We ran PBEsol on Ga (space group Cmce) (-1.6% uniaxial deformation along [010]) and found that its largest Ga–ligand distance in the first coordination shell is 2.774 Å and its average transverse strain is 0.441 %.
We ran SevenNet-l3i5 (machine-learned potential) on HfZr3O8 (space group P-42m) and found that its E_form is -3.4 eV per atom.
We ran LDA on ZrHfSi2O8 (space group I-4m2) (+3% biaxial strain in (001), no Poisson relaxation) (remark: without LO-TO splitting) and found that its ω_max(Γ) is 961 cm⁻¹. Experiment gives unstrained ZrHfSi2O8 (alloy, I41/amd) a highest zone-centre phonon of 1014 cm⁻¹ (Raman spectroscopy).
When In (space group P63/mmc) (started as P63/mmc) is calculated with PBEsol, the E − E_bcc is -9.97 meV per atom.
When Sc2Co2Ni (space group Cmce) is calculated with PBE, the lattice constant a is 4.797 Å, the lattice parameter b is 8.786 Å and the lattice constant c is 7.169 Å.
We ran r²SCAN on LaTaO4 (space group P2/c) (+0.5% uniaxial strain along [001]) and found that its atomic volume is 14 Å^3/atom. In experiments on unstrained LaTaO4 (Cmc21), the volume is 13.72 Å³/atom (diffraction).
When Mn4Co3CaO12 (space group Im-3) is calculated with r²SCAN, the magnetic moment is 1.1 μ_B/atom.
When Ti2HfSiO8 (space group Pm) (-1.5% uniaxial deformation along [010]) is calculated with GLLB-SC, the electron effective mass is 1.46 mₑ.